Computed values

Crystal & Space group & Case & Theory & Remark & Result & expt. \\
\hline
cinnabar-type cadmium telluride & - & +1.2% shear strain between [11-20] and [0001] & PBEsol & - & mean distance to the nearest neighbour 2.822 Å; shortest distance from Cd to its first shell of neighbours 2.820 Å; longest distance from Cd to its first shell of neighbours 2.835 Å & - \\
triclinic C10H6F6N2O2 & P-1 & - & r²SCAN+D3(BJ) & - & lattice constant a 5.082 Å; lattice constant b 5.169 Å; lattice constant c 9.762 Å; density 1.952 g/cm³; mean distance to the nearest neighbour 1.196 Å; shortest distance from C to its first shell of neighbours 1.077 Å & a = 5.09, b = 5.416, c = 10.141 Å (single crystal, 294 K, single-crystal diffraction, on the paper's own axes) \\
tetragonal Ni3Au2Zn3 & P-4m2 & +0.75% uniaxial strain along [001] & PBEsol & - & volume 13.1 Å³/atom & - \\
tetragonal BaAu2AlSn & P4/nmm & - & PET-MAD-S 1.6 (machine-learned potential) & - & lowest optical phonon at the zone centre (negative if imaginary) -45.75 cm⁻¹ & - \\
Sr2Ge3S8 & C2/m & - & evGW0@r²SCAN & - & computed smallest direct gap 1.875 eV & - \\
BaTi2O5 & Pnma & +1.5% biaxial strain in the (100) plane & PBEsol & - & computed smallest direct gap 2.952 eV & - \\
orthorhombic BaTl2O4 & Cmcm & +1.5% uniaxial strain along [001] & PET-OMAD-S (machine-learned potential) & - & energy relative to the unstrained cell 1.001 meV/atom; uniaxial stress, positive in tension 1.356 GPa & - \\
orthorhombic MgYAu2 & Amm2 & - & HSE06 & without LO-TO splitting & highest zone-center phonon 191 cm-1 & - \\
tetragonal NaIn3As2S2 & P-4m2 & - & PET-MAD-S 1.6 (machine-learned potential) & - & elastic constant C44 16.18 GPa; Poisson's ratio (Hill average) 0.339; longitudinal speed of sound in a polycrystal 3.883 km/s; transverse speed of sound in a polycrystal 1.915 km/s; elastic Debye temperature 211.7 K & - \\
triclinic Mn5FePt2Ni8 & P-1 & - & SevenNet-l3i5 (machine-learned potential) & - & volume 12.2 Å³/atom & - \\
SrCaS2O8 & R-3 & -1.6% uniaxial strain along [0001] & HSE06+BSE & - & binding energy of the lowest direct exciton 1.143 eV; refractive index at 589 nm with excitons 1.711 & - \\
monoclinic C18H12N2O2 & C2 & - & rVV10 & doubtful: the cell isn't fully relaxed & computed smallest direct gap 2.780 eV & - \\